Computed values

tetragonal BeO (No. 136) by DFT-LDA => energy of formation -3.02 eV per atom [lab value: BeO (wurtzite, P63mc): formation enthalpy = -608 kJ/mol]
tetragonal Pt4NiAu (No. 123) by MACE-MPA-0 (machine-learned potential) => energy of formation -0.01 eV per atom
hexagonal Ti6AgGe (No. 187) by r2SCAN+SOC => energy of formation -0.18 eV per atom
hexagonal Zr2Ga (No. 194) by GAM => energy of formation -0.50 eV per atom [lab value: Zr2Ga (I4/mcm): formation enthalpy = -160.2 kJ/mol, or -0.5535 eV/atom (powder, high-temperature direct synthesis calorimetry)]
tetragonal WVIr2 (No. 123) by r²SCAN => energy of formation -0.41 eV per atom
triclinic MgCdZnTe3 (No. 1) by MACE-MPA-0+D3(BJ) (machine-learned potential) => energy of formation -0.51 eV per atom
hexagonal Pt3Ir3GeSi2 (No. 189) by GGA-PBEsol => energy of formation -0.27 eV per atom
orthorhombic ordered MgS0.25Te0.75 (No. 25) by DFT-LDA (remark: doubtful: it includes the strain energy of another functional's geometry) => energy of formation -0.98 eV per atom
trigonal Ga5AlAs6 (No. 157) by GGA-PBEsol => energy of formation -0.33 eV per atom
tetragonal TiZrSn2As2 (No. 99) by r²SCAN => energy of formation -0.45 eV per atom
rhombohedral Pt4Cd (No. 166) by PET-OMAD-S (machine-learned potential) => energy of formation -0.05 eV per atom
Ti3RhPt2 (P4/mmm) by WC => energy of formation -0.87 eV per atom
trigonal SiRu2O6 (No. 162) by SevenNet-l3i5 (machine-learned potential) => energy of formation -1.41 eV per atom
tetragonal KAuSi2 (No. 123) by HSE => energy of formation 0.40 eV per atom
tetragonal VFe2ScN (No. 123) by GGA-PBEsol => energy of formation -0.40 eV per atom
hexagonal SrPtP (No. 187) by MACE-MPA-0 (machine-learned potential) => energy of formation -1.12 eV per atom
cubic Cs2AgRhCl6 (No. 225) by GGA-PBEsol => energy of formation -1.24 eV per atom
monoclinic MgPb2SnSe4 (No. 10) by SCAN => energy of formation -0.71 eV per atom
Ru3WO8 (Immm) by DFT-LDA => energy of formation -1.83 eV per atom
cubic Y3Si (No. 221) by r²SCAN => energy of formation -0.25 eV per atom
monoclinic CaTeF6 (No. 12) by GGA-PBEsol => energy of formation -2.76 eV per atom
trigonal Ga2Al2PN3 (No. 156) by PET-MAD-S 1.6 (machine-learned potential) => energy of formation -0.72 eV per atom
hexagonal CuAl6Si2 (No. 189) by HSE (remark: doubtful: it includes the strain energy of another functional's geometry) => energy of formation 0.04 eV per atom
rhombohedral Mg2CdHg4Te7 (No. 160) by optB88-vdW (remark: doubtful: it includes the strain energy of another functional's geometry) => energy of formation -0.36 eV per atom